DFT results

compound & symmetry & system & theory & remark & theoretical least direct gap [eV] & observed \\
\hline
Ba2InSbSe5 & Cmc21 & on the r2SCAN+rVV10 structure & G₀W₀@HSE06 & - & 2.44 & - \\
rubidium metaborate (RbBO2) & R-3c & - & MS2 & - & 4.31 & - \\
MnI2 & P-3m1 & - & HSE06+D3 & D3 may have made this false & 3.63 & MnI2 (P-3m1): band gap 4.4 eV (film, 1 layer, scanning tunnelling microscopy and spectroscopy) \\
thallium vanadium sulfide (Tl3VS4) & I-43m & structure from r2SCAN with the rVV10 vdW correction & B3LYP & - & 3.14 & band gap 1.76 eV (cubic, photoconductivity) \\
V2Ba2Te2O11 & P21/m & geometry optimized with r2SCAN & PBEsol-1/2 & - & 3.63 & - \\
dipotassium magnesium dicarbonate (K2Mg(CO3)2) & R-3m & - & revTPSS & - & 4.39 & - \\
orthorhombic aluminium tungstate & - & - & BLYP & - & 4.37 & - \\
langasite-type calcium tantalum gallium silicate & - & - & r2SCAN+rVV10 & - & 4.85 & - \\
GaDy4SbS9 & Aea2 & geometry optimized with r2SCAN & HSE & 4f levels left out & 3.18 & band gap 2.58 eV (orthorhombic) \\
Cu2SrO2 & I41/amd & geometry optimized with r2SCAN & r2SCAN with spin-orbit coupling & - & 2.09 & band gap 3.34 eV (polycrystal, spectroscopic ellipsometry) \\
spinel cadmium iron oxide & Fd-3m & after r2SCAN+U structural relaxation & B3LYP & - & 3.37 & CdFe2O4 (alloy, Fd-3m): smallest direct gap 2.1 eV (film, 130 nm, optical absorption) \\
ZnCs2Ge3Te8 & P212121 & structure from r2SCAN with the rVV10 vdW correction & r2SCANh & - & 1.21 & band gap 1.07 eV (orthorhombic) \\
SrHI3O9 & P21/c & - & r2SCANh & - & 4.54 & - \\
cubic calcium titanium trioxide & - & - & B3LYP & - & 4.16 & CaTiO3 (orthorhombic perovskite, Pnma): smallest direct gap 3.5 eV (Gamma-Gamma, approximate) \\
caesium bismuth telluride (CsBi4Te6) & C2/m & structure from r2SCAN with the rVV10 vdW correction & PBE0 & - & 1.27 & band gap 0.1 eV (powder, 295 K, infrared diffuse reflectance) \\
caesium thiocyanate (CsSCN) & Pnma & - & vdW-DF2 & - & 4.16 & - \\
chalcopyrite CdGeAs2 & I-42d & on the r2SCAN+rVV10 structure & r2SCAN0 & - & 1.30 & band gap 0.57 eV \\
rocksalt barium monosulfide & Fm-3m & structure from r2SCAN with the rVV10 vdW correction & evGW0 & - & 4.23 & smallest direct gap 3.94 eV (NaCl structure, 2 K, at X) \\
SnGa2GeS6 & Fdd2 & - & vdW-DF3-opt2 & - & 1.19 & - \\
orthorhombic silicon(IV) selenide & - & - & B3LYP & it relaxed far from the starting structure & 4.25 & - \\
Tl3AsS4 & Pnma & - & r2SCAN0 & - & 3.46 & band gap 1.8 eV \\
Rb4GeP4Se12 & Pca21 & structure from r2SCAN with the rVV10 vdW correction & HSE & - & 2.26 & - \\
KInTe2O6 & Pnma & - & revPBE & - & 2.89 & - \\
indium trifluoride (InF3) & R-3c & geometry optimized with r2SCAN & HSE & - & 6.47 & band gap 8.2 eV \\